We ran MACE-MPA-0 (machine-learned potential) on ordered LaCd<sub>0.5</sub>Zn<sub>0.5</sub>SbO (space group P-4m2, tetragonal) and found that its atomic volume is 22.4 Å3/atom.
When Ti<sub>2</sub>HfSi<sub>3</sub> (space group C2/c, monoclinic) is calculated with SCAN, the density of states within about 0.4 eV of the Fermi energy is 0.393 states/eV per atom.
We ran DFT-HSE06 on Th<sub>2</sub>NAsO (space group Cm, monoclinic) and found that its atomic volume is 19.8 Å3/atom.
When Au<sub>2</sub>LaSbAs (space group P4/nmm, tetragonal) is calculated with PET-OMat-S (machine-learned potential), the ΔH<sub>f</sub> is -0.58 eV per atom.
When Cu<sub>5</sub>Pt<sub>4</sub>Co<sub>3</sub> (space group P3m1, trigonal) is calculated with HISS, the net magnetization is 0.38 μ_B/atom.
We ran r2SCAN+rVV10 on ordered W<sub>0.25</sub>Mo<sub>0.75</sub>Se<sub>0.75</sub>Te<sub>1.25</sub> (space group P3m1, trigonal) (remark: doubtful: the gap is so narrow that the bands may be inverted) and found that its orientationally averaged effective hole mass (harmonic average) is 1.058 m_0.
When ordered GaP<sub>0.5</sub>Sb<sub>0.5</sub> (space group P3m1, trigonal) (P3m1 order with 12% unlike pairs) is calculated with DFT-PBEsol, the total energy with respect to the P3m1 configuration with 25% unlike-atom pairs is -1.516 meV/atom.
We ran DFT-HSE06 on YC (space group F-43m, cubic) and found that its calculated bandgap is 0.00 eV.
When Bi2O2Se (space group I4/mmm) (-0.75% uniaxial strain along [100]) is calculated with PBEsol+D3(BJ), the calculated minimum direct band gap is 1.353 eV.
We ran PET-OMAD-S (machine-learned potential) on RhZrLiGe (space group F-43m, cubic) and found that its atomic volume is 14.8 Å3/atom.
We ran DFT (LDA) on C15 Os<sub>2</sub>Np and found that its density of states within about 0.2 eV of the Fermi energy is 1.705 states/eV per atom, its arithmetic mean of the Voigt and Reuss shear moduli is 38.05 GPa, its Hill Young's modulus E<sub>H</sub> is 108.9 GPa, its highest spin magnetic moment among all atomic sites is 2.750 μ_B, its Poisson's ratio (Hill) is 0.431 and its v<sub>L</sub> (polycrystal) is 3.928 km/s. Experimentally, it has an ordered moment of 0.4 μB (polycrystal, for Np, Mössbauer hyperfine field).
We ran DFT (LDA) on Hf<sub>9</sub>Mg<sub>2</sub>CaN<sub>3</sub> (space group P-3m1, trigonal) and found that its density of states within about 0.4 eV of the Fermi energy is 0.617 states/eV per atom.
When VTe<sub>2</sub> (space group P6<sub>3</sub>mc, hexagonal) (+2.25% biaxial strain in the (0001) plane) is calculated with r2SCAN+SOC, the net magnetization is 0.44 μ_B/atom.
We ran DFT-r2SCAN on Ir<sub>2</sub>W (space group C2/m, monoclinic) and found that its incompressibility is 358 GPa.
When ordered Ag<sub>2</sub>Si<sub>0.5</sub>Ge<sub>0.5</sub>SeTe<sub>2</sub> (space group Cm, monoclinic) is calculated with PET-MAD-S 1.6 (machine-learned potential), the atomic volume is 28.9 Å3/atom.
When double perovskite BiCuCs<sub>2</sub>Cl<sub>6</sub> (space group Fm-3m, cubic) is calculated with DFT-r2SCAN, the calculated bandgap is 1.18 eV.
When Mo4Al (space group I4/m) is calculated with RPA@r2SCAN, the ΔH<sub>f</sub> is -0.10 eV per atom.
When PdPt2NiGe2 (space group P3m1) is calculated with MACE-MPA-0 (machine-learned potential), the wavenumber of the lowest-lying optical phonon at the Brillouin zone centre (negative if imaginary) is 78.65 cm⁻¹.
We ran PET-OMat-S (machine-learned potential) on TiRu<sub>4</sub>W<sub>3</sub> (space group I4/mmm, tetragonal) (on the lattice of Nb3Ru4Ti) and found that its arithmetic mean of the Voigt and Reuss shear moduli is 66.98 GPa, its Hill Young's modulus E<sub>H</sub> is 181.8 GPa, its elastic stiffness coefficient c<sub>11</sub> is 300.6 GPa, its elastic stiffness coefficient c<sub>12</sub> is 127.6 GPa, its elastic stiffness coefficient c<sub>13</sub> is 197.1 GPa and its elastic stiffness coefficient c<sub>33</sub> is 268.1 GPa.
We ran DFT-PBEsol on Au<sub>6</sub>CsFrSe<sub>4</sub> (space group C2/m, monoclinic) (+2.4% biaxial strain in the (010) plane) and found that its orientationally averaged effective hole mass (harmonic average) is 0.406 m_0, its elastic strain energy is 1.898 meV/atom and its average in-plane stress (σ<sub>xx</sub> + σ<sub>yy</sub>)/2 (tensile > 0) is 0.412 GPa.
When ZnSiP<sub>2</sub> (space group Pna2<sub>1</sub>, orthorhombic) is calculated with DFT-r2SCAN, the calculated minimum direct band gap is 1.761 eV. As measured, ZnSiP2 (chalcopyrite, I-42d) has a smallest direct gap of 2.96 eV (298 K, at Gamma).
We ran PET-MAD-S 1.6 (machine-learned potential) on Nb<sub>4</sub>N<sub>3</sub> (space group Cmmm, orthorhombic) and found that its ΔH<sub>f</sub> is -1.15 eV per atom.
We ran DFT-PBEsol on BaCo2Ge (space group P63/mmc) (at 6 GPa) and found that its length of lattice vector a is 4.042 Å, its lattice parameter c is 10.55 Å, its crystal density is 7.291 g/cm3, its mean NN distance is 2.476 Å, its minimum first-shell distance around Co is 2.345 Å and its largest Co–ligand distance in the first coordination shell is 2.379 Å.
When BiCo<sub>2</sub>SbO<sub>6</sub> (space group R-3, rhombohedral) is calculated with PET-OMat-S (machine-learned potential) (remark: without LO-TO splitting), the maximum zone-center phonon frequency (no LO-TO splitting) is 609 cm⁻¹.
We ran SevenNet-0 (machine-learned potential) on ordered Hg<sub>0.75</sub>Zn<sub>0.25</sub>S<sub>0.5</sub>Te<sub>0.5</sub> (space group P3m1, trigonal) and found that its incompressibility is 40 GPa.
We ran DFT-HSE06 on Fe<sub>10</sub>WCr (space group Cm, monoclinic) and found that its density of states within about 0.4 eV of the Fermi energy is 0.814 states/eV per atom.
We ran DFT-r2SCAN on GeSc<sub>2</sub>HfO<sub>6</sub> (space group P-6m2, hexagonal) and found that its atomic volume is 12.6 Å3/atom.
We ran DFT-HSE06 on PdGeS<sub>3</sub> (space group C2/m, monoclinic) and found that its calculated minimum direct band gap is 2.542 eV and its median optical transition energy is 5.862 eV.
We ran SevenNet-l3i5 (machine-learned potential) on PdPtGeSi (space group Pm, monoclinic) (+2% uniaxial strain along [001]) and found that its elastic strain energy is 1.389 meV/atom and its uniaxial tensile stress (negative in compression) is 1.388 GPa.
When La4Zn3 (space group R-3) is calculated with DFT-PBEsol, the incompressibility is 46 GPa.
We ran DFT-HSE06 on WIr2Co (space group I4/mmm) and found that its net magnetization is 0.56 μ_B/atom.
We ran DFT-HSE06 on IrSc<sub>3</sub>O<sub>6</sub> (space group R-3, rhombohedral) (+1% biaxial strain in the (0001) plane) and found that its calculated minimum direct band gap is 3.844 eV.